Measurements on unstrained Ti2O3 (corundum, R-3c) find a band gap of 0.1 eV (earlier experiment). When corundum-type titanium(III) oxide (R-3c) (+1% biaxial strain in the (10-10) plane) is calculated with DFT (LDA), the computed band gap is 0.00 eV.

We ran DFT-PBEsol on C2 Ta3 V1 (P6_3/mmc) and found that its computed band gap is 0.00 eV.

When silicon tetrabromide (SiBr4) (P2_1/c) (-0.75% uniaxial strain along [001]) is calculated with rev-vdW-DF2, the computed band gap is 3.77 eV.

We ran rev-vdW-DF2 on Ag2 I1 Pb1 Sb1 (P3m1) (on the lattice of Ag2PbAsI) and found that its computed band gap is 0.16 eV.

When Al1 C2 Sc1 Zn1 (P-4m2) is calculated with PBE0, the computed band gap is 2.18 eV.

As measured, Mg0.5Zn0.5O (alloy, P63mc) has a band gap of 4.5 eV (film). When ordered Mg0.5Zn0.5O (P4/mmm) (+1.5% biaxial strain in the (001) plane) is calculated with HSE06@PBE, the computed band gap is 3.30 eV.

Experiment gives LaAlO3 (R-3c) a band gap of 5.6 eV (perovskite). When rhombohedral lanthanum aluminate is calculated with GW (G0W0@PBEsol), the computed band gap is 5.95 eV.

As measured, Cu1 K1 S3 Zr1 (Cmcm) has an optical gap of 1.4 eV (at an unstated temperature, by diffuse reflectance, on a powder). When Cu1 K1 S3 Zr1 (Cmcm) (-1% biaxial strain in the (100) plane) is calculated with DFT (LDA), the computed band gap is 0.54 eV.

We ran DFT-HSE06 on Ce1 Ga3 O4 (Amm2) (at 15 GPa) and found that its computed band gap is 0.00 eV.

When unstrained TlInS2 (C2/c) is measured, the band gap is 2.2 eV (indirect). When TlSe-type thallium indium disulfide (I4/mcm) (+3% shear strain between [001] and [100]) is calculated with mBJ, the computed band gap is 1.73 eV.

When Al2 In1 N4 Y1 (Pmm2) is calculated with AM05, the computed band gap is 0.49 eV.

In the lab, unstrained LiCl (NaCl structure, Fm-3m) shows a band gap of 9.5 eV (approximate value). We ran GW (G0W0@PBE) on B1 lithium chloride (+2% biaxial strain in the (110) plane) and found that its computed band gap is 8.98 eV.